DFT results

We ran HSE06+D3 on C26H10F2N4S2 (P-1) (at 1 GPa) and found that its theoretical band gap is 0.9 eV. We ran rev-vdW-DF2 on CN2OSe2 (P212121) and found that its volume per atom is 18 A^3/atom. When InGa2Se4 (P-42m) (+2.4% biaxial strain in the (100) plane) is calculated with MS2, the theoretical band gap is 0.0 eV. We ran PET-OMat-S (machine-learned potential) on TiSe (Pnma) (-0.8% uniaxial strain along [001]) and found that its volume per atom is 18 A^3/atom. In the lab, unstrained TiSe (Pnma) shows a volume of 17.56 Å³/atom (diffraction). We ran rev-vdW-DF2 on SnTe3 (Pmmn) and found that its volumetric mass density is 6.529 g/cm3, its average nearest-neighbor distance ⟨dNN⟩ is 3.110 Å, its unit cell dimension a is 4.538 Å, its unit-cell edge length b is 6.240 Å, its unit-cell parameter c is 9.009 Å and its ⟨d⟩ from the Sn site to its 7 NNs is 3.308 Å. When In4CuO7 (C2/m, #12) is calculated with MACE-MPA-0 (machine-learned potential), the lowest zone-center optical phonon frequency (negative if imaginary) is -155.5 1/cm. When Zr4Pt7Ge6 (Im-3m) (at 2.5 GPa) is calculated with LAK, the mean density of states in a window of roughly ±0.4 eV centred on EF is 0.693 states/eV per atom. We ran OFR2 on ZrRhPdCo (Pmmm, #47) and found that its magnetic moment is 0.4 μB per atom. We ran DFT (PBEsol) on TiTaNiAl5 (P4/mmm, #123) and found that its heat of formation is -0.3 eV/atom. We ran rev-vdW-DF2 on ordered ZrTe1.25S0.75 (Cm, #8) and found that its volume per atom is 28 A^3/atom. When Sc5RhAu4 (P4/mmm) is calculated with AM05, the mean density of states in a window of roughly ±0.2 eV centred on EF is 0.736 states/eV per atom. We ran MACE-MPA-0 (machine-learned potential) on wurtzite-derived beta-CuGaO2 (-0.8% biaxial strain in the (010) plane) and found that its volume per atom is 12 A^3/atom. Experimentally, unstrained CuGaO2 (Pna21) has a volume of 11.90 Å³/atom (293 K, diffraction).